Simulation summary

## Gd2O6Se in C2/c
r2SCAN results
largest atomic moment: 6.86 μB
magnetisation: 0.00 T
lead of parallel spins over the best other order: -4 meV per magnetic atom

## FeNaAs2O7 in P-1
r2SCAN+U results
largest atomic moment: 4.07 μB
magnetisation: 0.00 T
lead of parallel spins over the best other order: -8 meV per magnetic atom

## palladium selenide (Pd29Se4) in P4mm
r2SCAN+rVV10 results
remark: the magnetic order is undecided
largest atomic moment: 0.46 μB
magnetisation: 0.16 T
size of the spin polarisation at Fermi level: 53 %
lead of parallel spins over the best other order: 0.0 meV per magnetic atom

## titanium aluminum bismuth oxide (Ti7AlBi2O2) in I4/mmm
r2SCAN results
largest atomic moment: 0.85 μB
magnetisation: 0.00 T
size of the spin polarisation at Fermi level: 0.00 %

## iron palladium (FePd) in C2/m
r2SCAN results
largest atomic moment: 3.22 μB
magnetisation: 1.44 T
size of the spin polarisation at Fermi level: 60 %
lead of parallel spins over the best other order: 39 meV per magnetic atom
measured: FePd (CuAuI type, P4/mmm): ordered moment = 2.85 μB (for Fe); FePd (P4/mmm): saturation magnetisation = 1.382 T

## iron orthogermanate (Fe2GeO4) in Fd-3m
HSE06 results
largest atomic moment: 3.48 μB
lead of parallel spins over the best other order: -3 meV per magnetic atom
measured: ordered moment = 3 μB (for Fe, give or take 0.1, in a non-coplanar order with six propagation vectors, by neutron diffraction, on a single crystal)

## Y7AlTcSi7O28 in P1
r2SCAN results
remark: the magnetic order is undecided
largest atomic moment: 1.79 μB
magnetisation: 0.06 T
lead of parallel spins over the best other order: 0.0 meV per magnetic atom

## silver vanadium oxide (Ag7V8O24) in Pm
r2SCAN results
remark: the magnetic order is undecided
largest atomic moment: 0.35 μB
magnetisation: 0.02 T
size of the spin polarisation at Fermi level: 50 %
lead of parallel spins over the best other order: 0.0 meV per magnetic atom

## barium tantalum oxide (Ba5Ta4O14) in Cmmm
r2SCAN results
remark: the magnetic order is undecided
largest atomic moment: 0.07 μB
magnetisation: 0.02 T
size of the spin polarisation at Fermi level: 6 %
lead of parallel spins over the best other order: 3 meV per magnetic atom

## calcium titanium technetium oxide (Ca15Ti15Tc2O48) in P1
r2SCAN results
largest atomic moment: 2.26 μB

## lithium neptunium germanide (Li2NpGe2) in I4/mmm
r2SCAN results
largest atomic moment: 3.76 μB
magnetisation: 0.00 T
size of the spin polarisation at Fermi level: 0.00 %
lead of parallel spins over the best other order: -39 meV per magnetic atom

## Tl8Ru8O27 in C2
r2SCAN+U results
largest atomic moment: 1.20 μB
magnetisation: 0.00 T
lead of parallel spins over the best other order: -26 meV per magnetic atom

## Gd8RhTa7O32 in C2
r2SCAN results
remark: the magnetic order is undecided
largest atomic moment: 6.87 μB
magnetisation: 0.50 T
lead of parallel spins over the best other order: -5 meV per magnetic atom

## triclinic nickel metavanadate
r2SCAN results
largest atomic moment: 1.58 μB
magnetisation: 0.00 T
lead of parallel spins over the best other order: -1 meV per magnetic atom

## NiGeTeO6 in P312
HSE06 results
largest atomic moment: 1.77 μB
magnetisation: 0.00 T
lead of parallel spins over the best other order: -5 meV per magnetic atom

## MoGa7Si8O28 in P1
r2SCAN results
largest atomic moment: 1.62 μB
magnetisation: 0.00 T
lead of parallel spins over the best other order: -1 meV per magnetic atom